Task: estimate the PET-OMat-S (machine-learned potential) result for Cs2CoAsI (space group Ima2).
Answer: frequency of the lowest Γ-point optical mode (negative values denote imaginary frequencies) -29.75 1/cm

Q: What does PET-OMAD-S (machine-learned potential) give for a 2D sheet of TaWSe4 (strained +2.25% along both in-plane axes)?
A: The strain energy is 12.35 meV/atom and the avg. in-plane σ2D (tension > 0) is 2.634 N/m.

Task: estimate the SCAN result for CsTlBr2 (space group P-3m1).
Answer: volume 42 Å^3/atom

Q: What does PW91 give for Ge5Si9 (space group Cm)?
A: The calculated band gap is 0.6 eV.

Task: estimate the DFT (LDA) result for zircon-type YAsO4.
Answer: volume 13 Å^3/atom
In experiments on it, the volume is 12.40 Å³/atom (diffraction).

Task: estimate the DFT-PBEsol result for MnCoPtPd (space group Pmm2) (under uniaxial strain of -1% in the [100] direction).
Answer: net magnetic moment μ 0.0 μB/atom

Task: estimate the PET-MAD-S 1.6 (machine-learned potential) result for Ag2NiSn (space group P4/nmm) (biaxially strained by +1% in the (110) plane).
Answer: strain energy 0.713 meV/atom and avg. in-plane stress (+ = tension) 0.718 GPa

Q: What does vdW-DF give for CsI3 (space group I4/mmm)?
A: The ⟨vF⟩ is 2.495 10⁵ m/s.

Task: estimate the EAM (force field) result for AlCu (space group R-3m).
Answer: E − E(C2/m) -35.87 meV/atom

Task: estimate the MACE-MPA-0 (machine-learned potential) result for Ag2CeYSe4 (space group C2/m).
Answer: formation energy from the elements -1.1 eV per atom

Q: What does DFT-r2SCAN give for β-quartz GeO2 (remark: doubtful)?
A: The directionally averaged hole effective mass (harmonic mean) is 3.520 m_e.

Q: What does DFT-PBE give for ordered Mn3In0.5Ga0.5C (space group P4/mmm) (biaxially strained by -1.5% in the (001) plane)?
A: The density of states within about 0.2 eV of the Fermi energy is 0.661 states/eV per atom, the spin polarization near EF is -45.97 %, the maximum site-projected spin moment is 2.559 Bohr magnetons and the avg. in-plane stress (+ = tension) is -7.618 GPa.

Task: estimate the MACE-MPA-0 (machine-learned potential) result for MgZnGe2O4 (space group Pm) (Pm order with 50% unlike pairs).
Answer: volume 15 Å^3/atom

Task: estimate the HSEsol result for a 2D sheet of HfSe2.
Answer: IP 6.2 eV

Task: estimate the DFT-PBEsol result for ordered Sc0.5In0.5N (space group Pmm2) (biaxially strained by -0.75% in the (001) plane).
Answer: volume 12 Å^3/atom

Q: What does rev-vdW-DF2 give for AlB5N6 (space group Amm2) (remark: doubtful)?
A: The directionally averaged hole effective mass (harmonic mean) is 1.134 m_e.

Task: estimate the DFT-PBEsol result for PdNiGe2 (space group Pmc21) (remark: doubtful: it includes the strain energy of another functional's geometry).
Answer: formation energy from the elements -0.4 eV per atom

Task: estimate the vdW-DF-cx result for CdCoF4 (space group Cmmm).
Answer: formation energy from the elements -2.0 eV per atom

Task: estimate the r2SCAN+D3(BJ) result for NaH4N3C3O4 (space group P-1) (remark: doubtful).
Answer: CBM effective mass 5.13 m_e

Task: estimate the DFT (LDA) result for Ge2Ga2Se5 (space group P-3m1).
Answer: volume 21 Å^3/atom

Task: estimate the DFT-PBE result for MnAs2FeO6 (space group R3m).
Answer: density of states within about 0.2 eV of the Fermi energy 0.219 states/eV per atom, spin polarization near EF -100 % and maximum site-projected spin moment 3.765 Bohr magnetons

Q: What does DFT-PBE give for bcc Fe?
A: The net magnetic moment μ is 2.2 μB/atom.
Measurements on Fe (Im-3m) find a saturation moment per atom of 2.22 μB (from saturation magnetisation).

Q: What does DFT-PBEsol give for CuZn4O5 (space group I-4m2)?
A: The density of states within about 0.2 eV of the Fermi energy is 0.300 states/eV per atom, the spin polarization near EF is -61.69 % and the maximum site-projected spin moment is 0.558 Bohr magnetons.

Task: estimate the MACE-MPA-0 (machine-learned potential) result for Ta3NbO10 (space group Pm) (+1% uniaxial strain along [010], other dimensions held) (remark: doubtful).
Answer: strain energy 2.720 meV/atom and uniaxial stress (tension positive) 6.010 GPa